Computed values

triclinic C10H8Br2Cl2Sb2Pt in P-1, No. 2 | r²SCAN+D3(BJ) | a: 3.952 Å | lattice constant b: 8.615 Å | c-axis lattice parameter: 10.74 Å | D_calc: 3.647 g/cm^3 | mean NN distance: 1.400 Å
orthorhombic Sr3LaRuZnO8 in Amm2, No. 38, -1.6% (100) biaxial strain | r²SCAN | a: 5.651 Å | lattice constant b: 5.459 Å | c-axis lattice parameter: 12.39 Å | D_calc: 6.049 g/cm^3 | mean NN distance: 2.094 Å | shortest O nearest-neighbour distance: 1.917 Å
trigonal Ta4W5 in P-3m1, No. 164 | r²SCAN | a: 4.551 Å | c-axis lattice parameter: 8.366 Å | D_calc: 18.18 g/cm^3 | mean NN distance: 2.739 Å
monoclinic Ta2Nb4As3Bi3 in Cm, No. 8, +3% (100) biaxial strain | r²SCAN | a: 12.57 Å | lattice constant b: 3.717 Å | c-axis lattice parameter: 11.22 Å | D_calc: 10.52 g/cm^3 | mean NN distance: 2.717 Å | shortest Nb nearest-neighbour distance: 2.627 Å
inverse Heusler Ti2FeGa in F-43m, No. 216, -1.2% uniaxial strain parallel to [111] | r²SCAN | a: 6.033 Å | D_calc: 6.696 g/cm^3 | mean NN distance: 2.568 Å | shortest Fe nearest-neighbour distance: 2.542 Å | d_max from Fe to its first coordination shell: 2.636 Å | mean transverse normal strain: 0.476 %
tetragonal vanadyl molybdate in P4/n, No. 85 | r²SCAN | a: 6.589 Å | c-axis lattice parameter: 4.243 Å | D_calc: 4.091 g/cm^3 | mean NN distance: 1.724 Å; vs measured: a = 6.608, c = 4.265 Å
monoclinic ScGa3Al3N7 in Cm, No. 8, -1.5% uniaxial strain parallel to [010] | r²SCAN | a: 10.55 Å | lattice constant b: 3.129 Å | c-axis lattice parameter: 9.631 Å | D_calc: 4.548 g/cm^3 | mean NN distance: 1.913 Å | shortest Sc nearest-neighbour distance: 2.040 Å
C2N2S2Se in Pnma | r²SCAN+D3(BJ) | a: 9.652 Å | lattice constant b: 12.91 Å | c-axis lattice parameter: 4.314 Å | D_calc: 2.410 g/cm^3 | mean NN distance: 1.462 Å | shortest N nearest-neighbour distance: 1.163 Å; vs measured: a = 9.89, b = 13.036, c = 4.423 Å (diffraction structure refinement, on the paper's own axes)